Simulation summary

r2SCAN run on body-centered cubic vanadium finished: C33 = 280 GPa, C44 = 16.3 GPa, C66 = 16.3 GPa [measured: C44 42.5 GPa (single crystal, 293 K, ultrasonic)]
BLYP run on wurtzite ZnO (P63mc) finished: C33 = 198 GPa, C44 = 40.1 GPa, C66 = 45.0 GPa [measured: C33 209.5 GPa (300 K), C44 44.1 GPa (zincite, single crystal, 298 K), C66 44.2 GPa (bulk)]
HSEsol run on dolomite (calcium magnesium carbonate) finished: C33 = 117 GPa, C44 = 43.6 GPa, C66 = 71.3 GPa [measured: C33 115 GPa (Brillouin scattering), C44 39.1 GPa (Brillouin scattering)]
PBE run on orthorhombic calcium stannate finished: C33 = 233 GPa, C44 = 69.2 GPa, C66 = 86.1 GPa